DFT results

crystal & symmetry & system & theory & remark & result & measured \\
\hline
Y3LuO8 (yttrium lutetium oxide) & No. 8 & - & r²SCAN & - & density 6.212 g/cm³; mean distance to the nearest neighbour 1.979 Å; lattice constant a 13.36 Å; lattice constant b 3.692 Å; lattice constant c 6.755 Å; β of the conventional cell 113.9 ° & - \\
intermetallic TaAl2 & No. 180 & at 10 GPa & r²SCAN & without LO-TO splitting & highest zone-center phonon 387 cm⁻¹ & - \\
Bi5SbWO12 & No. 1 & biaxial ε∥ = +4.5%, (010) plane & r²SCAN & without LO-TO splitting & highest zone-center phonon 837 cm⁻¹ & - \\
HfCu3Se4 (hafnium copper selenide) & No. 215 & - & r²SCAN-L & - & formation energy -0.60 eV per atom & - \\
intermetallic MnPtNi2 & No. 12 & - & PBEsol & - & magnetic moment 1.15 μB per atom & - \\
stannite-type Cu2HgGeS4 & - & shear strain of +1.12% between the [001] and [110] directions & r²SCAN & without LO-TO splitting & highest zone-center phonon 373 cm⁻¹ & - \\
LiRhS2 (lithium rhodium sulfide) & No. 164 & - & r²SCAN & - & hole mass (harmonic mean over directions) 1.239 m_e & - \\
Pb3SeO4I2 & No. 38 & - & MS-B86bl & - & hole mass (harmonic mean over directions) 0.836 m_e & - \\
wolframite-type InVO4 & P2/c & - & LDA (VWN) & doubtful: it includes the strain energy of another functional's geometry & energy relative to the Cmcm structure 4.45 meV/atom & - \\
face-centered tetragonal indium & - & +2% strain along [001], no Poisson relaxation & r²SCAN & - & theoretical band gap 0.00 eV & unstrained In (I4/mmm): band gap 0 eV (a metal, no gap) \\
B1 magnesium telluride & - & - & PBEsol & - & highest zone-centre vibration of the computed cell 179.4 cm⁻¹ & - \\
ZrSn2S3Se3 & No. 156 & - & TASK & - & electron effective mass 0.57 electron masses & - \\
intermetallic ScPt5Al2 & No. 139 & - & HSE06 & - & bulk modulus 208 GPa & - \\
CuGeF6 & No. 2 & - & r²SCAN & - & formation energy -2.34 eV per atom & - \\
Ba2Zn2AsSbF2 & P4mm & -1% uniaxial strain along [100] & PET-MAD-S 1.6 (machine-learned potential) & - & volume 22.7 Å³ per atom & - \\
SrMg2AsP & P3m1 & 3 + 3 superlattice & LDA & doubtful: it includes the strain energy of another functional's geometry & formation energy -1.00 eV per atom & - \\
BaCa3Se4 & P4/mmm & at 2 GPa & r²SCAN & - & lattice constant a 4.314 Å; lattice constant c 12.07 Å; density 4.239 g/cm³; mean distance to the nearest neighbour 2.933 Å; shortest distance from Ba to its first shell of neighbours 3.050 Å; longest distance from Ba to its first shell of neighbours 3.166 Å & - \\
intermetallic HfTiMoPd & No. 99 & - & HSE06 & - & theoretical band gap 0.00 eV & - \\
Nb4Ta3TiSi4 (niobium tantalum titanium silicide) & No. 12 & - & r²SCAN & doubtful: the cell and its end members may not have kept one structure & energy of mixing from NbTiSi and NbTaSi in the I4/mmm structure -3.676 meV/atom & - \\
Cs3Tl2InO6 (cesium thallium indium oxide) & No. 12 & - & r²SCAN & - & electron effective mass 0.32 electron masses & - \\
Sr6S5Se & No. 12 & - & PET-MAD-S 1.6 (machine-learned potential) & without LO-TO splitting & highest zone-center phonon 241 cm⁻¹ & - \\
Ag2LiAsSe4 & No. 82 & - & HSEsol & - & theoretical smallest direct gap 1.368 eV; hole mass (harmonic mean over directions) 0.423 m_e & - \\
CuZn3Te4 (copper zinc telluride) & No. 215 & biaxial ε∥ = -2%, (110) plane & HSE06 & - & volume 27.4 Å³ per atom & - \\
In2Al3GaAs4P2 & Cm & at 3 GPa & HSE06 & - & theoretical smallest direct gap 1.569 eV & - \\